Calculated properties

| Compound | Space group | Case | measured | Theory | Remark | Result |
|---|---|---|---|---|---|---|
| MnGa2Se4 | I-4 | spins up-up-down-down | MnGa2Se4 (defective chalcopyrite, I-4): band gap = 2.67 eV (single crystal, 0 K, temperature-dependent optical absorption) | DFT-PBEsol | - | calculated bandgap energy 0.9 eV |
| Cd3Y4Fe2 | P2/m | spins alternating (010) planes | - | HISS | - | calculated bandgap energy 0.0 eV |
| monoclinic Hg2MgS3 | Cc, No. 9 | +2.4% uniaxial strain along [010], other dimensions held | - | DFT-r2SCAN | - | calculated smallest valence-to-conduction band gap at the same k-point 0.951 eV |
| orthorhombic B4FePt3 | Pmm2, No. 25 | - | - | MACE-MPA-0 (machine-learned potential) | - | volume per atom 10 Å3/atom |
| tetragonal CdMgZr | P4/nmm, No. 129 | - | - | DFT-r2SCAN | - | E_f -0.1 eV/atom |
| hexagonal GeMgZn | P63/mmc, No. 194 | - | - | DFT-HSE06 | - | E_f -0.1 eV/atom |
| tetragonal BaCoGa6 | P4/mmm, No. 123 | - | - | DFT-r2SCAN | - | volume per atom 19 Å3/atom |
| beta-O2Te | - | -1.5% biaxial strain in the (001) plane | - | rev-vdW-DF2 | doubtful | harmonic mean of the directional hole effective masses 0.870 m_0 |
| Nb2Ru3IrCo2 | Pmm2 | - | - | DFT-r2SCAN | - | average DOS within approximately ±0.2 eV of the Fermi level 0.919 states/eV per atom |
| monoclinic Ga6Mo2NbPt2 | Cm, No. 8 | - | - | PET-OMat-S (machine-learned potential) | without LO-TO splitting | top zone-centre optical mode 253 cm-1 |
| tetragonal NbPd8W | P4/m, No. 83 | - | - | DFT-r2SCAN | - | E_f -0.2 eV/atom |
| tetragonal Al4Co3Cu | P4/mmm, No. 123 | - | - | MACE-MPA-0 (machine-learned potential) | - | E_f -0.5 eV/atom |